Simulation summary

At the r2SCAN+rVV10 level, TaIr<sub>5</sub> (C2/m, No. 12) shows an energy of formation of -0.38 eV per atom.
According to DFT-r2SCAN, Au2Ni3B2 (C2/m) has an energy of formation of 0.01 eV per atom.
At the DFT-PBEsol level, Co<sub>4</sub>Pt<sub>6</sub>Ni<sub>2</sub>CuAu<sub>3</sub> (P1, No. 1) shows an energy of formation of 0.02 eV per atom.
At the r2SCAN+rVV10 level, NiTa<sub>2</sub>Br<sub>12</sub> (P-1, No. 2) shows an energy of formation of -1.18 eV per atom.
At the DFT-HSE06 level, NbPt (Pm-3m, No. 221) shows an energy of formation of -0.33 eV per atom.
At the r2SCAN+D3(BJ)-ATM+SOC level, ZrTeFI (R3m, No. 160) (R3m order with 55% unlike pairs) (remark: doubtful: it includes the strain energy of another functional's geometry) shows an energy of formation of -1.93 eV per atom.
At the DFT (LDA) level, Zn<sub>2</sub>HfSiO<sub>6</sub> (R3, No. 146) (remark: doubtful: it includes the strain energy of another functional's geometry) shows an energy of formation of -2.68 eV per atom.
According to DFT (LDA), Ta<sub>4</sub>AlPb (I422, No. 97) has an energy of formation of 0.30 eV per atom.
According to optB88-vdW, Ba2HgMoO6 (I4/m) (remark: doubtful: it includes the strain energy of another functional's geometry) has an energy of formation of -2.52 eV per atom.
According to DFT (LDA), BaSrRhSn (R3m, No. 160) (remark: doubtful: it includes the strain energy of another functional's geometry) has an energy of formation of -0.40 eV per atom.
At the r2SCAN-L level, WAu<sub>4</sub> (I4/m, No. 87) (remark: doubtful: it includes the strain energy of another functional's geometry) shows an energy of formation of 0.47 eV per atom.
According to RPA@PBEsol, Fe<sub>3</sub>Cu (Pm-3m, No. 221) (remark: doubtful: it includes the strain energy of another functional's geometry) has an energy of formation of 0.15 eV per atom.
According to DFT-HSE06, CaZrSO<sub>6</sub> (P312, No. 149) has an energy of formation of -2.26 eV per atom.
According to PET-OMat-S (machine-learned potential), LuCu<sub>5</sub> (P6/mmm, No. 191) has an energy of formation of -0.19 eV per atom. As measured, LuCu5 (F-43m) has a formation enthalpy of -112.8 kJ/mol (powder, direct synthesis calorimetry).
According to DFT-PBEsol, Tl<sub>2</sub>CdTe<sub>2</sub> (P2<sub>1</sub>/m, No. 11) has an energy of formation of -0.18 eV per atom.
According to N12, LaAu4In2 (I4/mmm) has an energy of formation of -0.48 eV per atom.
According to DFT-HSE06, rock-salt MgS (Fm-3m) (remark: doubtful: it includes the strain energy of another functional's geometry) has an energy of formation of -1.57 eV per atom. In the lab, it shows a formation enthalpy of -346 kJ/mol (298.15 K).
At the DFT-HSE06 level, Ag<sub>2</sub>CdSiSTe<sub>3</sub> (P1, No. 1) (P1 order with 50% unlike pairs) shows an energy of formation of -0.32 eV per atom.
According to RPA@r2SCAN, Co<sub>2</sub>Al<sub>2</sub>Ge (P-3m1, No. 164) has an energy of formation of -0.33 eV per atom.
At the r2SCAN+D3(BJ) level, C<sub>6</sub>H<sub>2</sub>Br<sub>2</sub>N<sub>2</sub>O (P2<sub>1</sub>2<sub>1</sub>2<sub>1</sub>, No. 19) shows an energy of formation of 0.10 eV per atom.
According to TM, Mg<sub>2</sub>RuIn (P6<sub>3</sub>/mmc, No. 194) has an energy of formation of -0.01 eV per atom.
At the BEEF-vdW level, LuAu2Sn (Fm-3m) (remark: doubtful: it includes the strain energy of another functional's geometry) shows an energy of formation of -0.54 eV per atom.
At the rev-vdW-DF2 level, MoW2Se3Te3 (P3m1) shows an energy of formation of -0.14 eV per atom.
According to DFT (LDA), Co<sub>2</sub>Pd (P-3m1, No. 164) (remark: doubtful: it includes the strain energy of another functional's geometry) has an energy of formation of 0.10 eV per atom.